Computed values

monoclinic CuGaSSe (#9), Cd substitutional on Cu, under +0.75% of biaxial strain in the (001) plane ({001} on the underlying tetragonal axes), 12.5% Cd by PBE+D3 -> calculated energy of the lowest unoccupied state relative to the highest occupied state 0.000 eV
MgZnO2 (R3m), (11-20) surface, 8.1 Å film by HSE06@PBE -> electron affinity χ 3.31 eV
SnSb (I-4m2), (100) surface, 11.9 Å film by r2SCAN (remark: doubtful: it includes the strain energy of another functional's geometry) -> surface energy per unit area 0.17 J/m2
cubic Li2ZnGe(110) slab (#216), 4.3 Å film by PBE+D3(BJ) -> work function φ 3.13 eV
rhombohedral PbSnSTe (#160) by PBE -> calculated largest Eg near the Fermi energy 0.256 eV, calculated energy of the lowest unoccupied state relative to the highest occupied state 0.256 eV
orthorhombic Cs2Te(001) slab (#62), 22.8 Å film by PBEsol -> valence band maximum below the vacuum level 3.13 eV [experimental value: Cs2Te (Pnma): ionisation energy 3.5 eV (photoemission threshold)]
BaSrTi2O6 (Amm2), Zr substituting for Ti, 1 in 6 by PET-OMat-S (machine-learned potential) -> substitution energy -0.80 eV
hexagonal HfMoN2 (#187), B substitutional on N, 1 in 18 by PBEsol -> substitution energy 1.50 eV
tetragonal MgAg2SiS4 (#82), neutral interstitial Si, 32-atom cell, from the pure elements by PBE (remark: doubtful: it includes the strain energy of another functional's geometry) -> formation enthalpy 2.90 eV
rhombohedral Ga7P4Sb3 (#146) by PBE -> theoretical density 4.764 g/cm^3, nearest-neighbor distance averaged over all atoms 2.452 Å, lattice parameter a 10.84 Å, lattice parameter c 10.04 Å, P–neighbour distance averaged over the 4 closest atoms 2.416 Å
HfMoCN (P3m1) by PBE -> near-Fermi-level density of states (DOS, window half-width ≈ 0.4 eV) 0.373 states/eV per atom
trigonal TiNi3Al2(11-20) slab (#164), 4.1 Å film by PBEsol -> surface energy per unit area 1.94 J/m2
rhombohedral Bi2SSeTe (#160), 2D slab, 3 layers by r²SCAN+rVV10 (remark: doubtful) -> electron affinity χ 5.72 eV
tetragonal Zn2SO (#123) by MACE-MPA-0 (machine-learned potential) -> min. optical phonon freq. at Γ (imag. as negative) -189.0 cm⁻¹
orthorhombic YNiSi3(100) slab (#65), 7.8 Å film by PBE -> work function φ 4.26 eV
orthorhombic NbMoTi2Si4 (#25) by PBEsol -> lattice parameter a 3.223 Å, b-axis lattice constant 7.896 Å, lattice parameter c 4.598 Å
InGa3TeSe3 (P3m1), Pb substituting for In, 1 in 4 by vdW-DF-cx (remark: doubtful: the moment doesn't fit the electron count, so bands are partly filled on this k-mesh) -> total magnetic moment per cell 0.540 μB, highest spin moment of any atom 0.099 μB
rhombohedral VCrF6 (#148) by LDA -> highest spin moment of any atom 2.424 μB, shear modulus (VRH average) 44.34 GPa, aggregate Young's modulus Y (VRH) 108.8 GPa, highest phonon frequency at q = 0 for the cell used in the calculation 544.3 cm⁻¹, νH 0.227, polycrystalline longitudinal sound velocity 5.461 km/s
BN (F-43m), (110) surface, 7.6 Å film by HSE06 -> calculated Eg 3.88 eV [experimental value: bulk BN (zincblende, F-43m): band gap 6.17 eV]
trigonal Pt2Al3(10-10) slab (#164), 10.9 Å film by PBEsol -> nearest-neighbor distance averaged over all atoms 2.479 Å, geometric slab thickness excluding atomic radii 9.474 Å, shortest nearest-neighbor distance 2.434 Å
orthorhombic ordered W0.5Mo0.5N (#26), neutral N-site vacancy (next to 2 Mo and 4 W), 32-atom cell by PBEsol -> near-Fermi-level density of states (DOS, window half-width ≈ 0.4 eV) 0.418 states/eV per atom
tetragonal Al5N3As2 (#119) by PBE -> cell volume per atom 14.7 Å³ per atom
orthorhombic Nb3CN2(001) slab (#71), 9.4 Å film by PBE -> near-Fermi-level density of states (DOS, window half-width ≈ 0.2 eV) 0.463 states/eV per atom
tetragonal In(100) slab (#139), 3.8 Å film by PBEsol (remark: doubtful) -> work function φ 3.78 eV [experimental value: In (tetragonal, I4/mmm): work function 4.12 eV]
lonsdaleite Si(10-10) slab, 6.7 Å film, hydrogen-capped by PBE -> electron affinity χ 3.65 eV
rutile MnF2 (P42/mnm), Ga substituting for Mn, 1 in 8 by HSE06 (remark: doubtful) -> calculated largest Eg near the Fermi energy 1.956 eV [experimental value: undoped MnF2 (rutile, P42/mnm): band gap 9.0 eV]
monoclinic CdSiO3 (#12) by PBEsol -> calculated Eg 0.66 eV [experimental value: CdSiO3 (P21/c): band gap 5.1 eV (powder, 10 K, synchrotron UV-VUV luminescence excitation edge)]
monoclinic ordered W0.5Mo0.5Se0.5Te1.5 (#12) by PW91 -> hole eff. mass (directional harmonic avg.) 1.831 m_0
monoclinic ordered Mg0.5Zn0.5WO4 (#3), vanadium substitutional on W (site 1 of 2), 1 in 8 by PBE -> total magnetic moment per cell 1 μB, highest spin moment of any atom 0.159 μB
monoclinic MnSe (#12), under +2% of biaxial strain in the (11-20) plane by PBEsol -> highest spin moment of any atom 4.091 μB
InGa2Al3As6 (Pm), neutral As vacancy (site 5 of 6), 24-atom cell, from the pure elements by PBE (remark: doubtful: it includes the strain energy of another functional's geometry) -> formation enthalpy 2.01 eV
rhombohedral Sb2Te3 (#166), 2D slab, 3 layers by PBE+D3(BJ) -> valence band maximum below the vacuum level 4.56 eV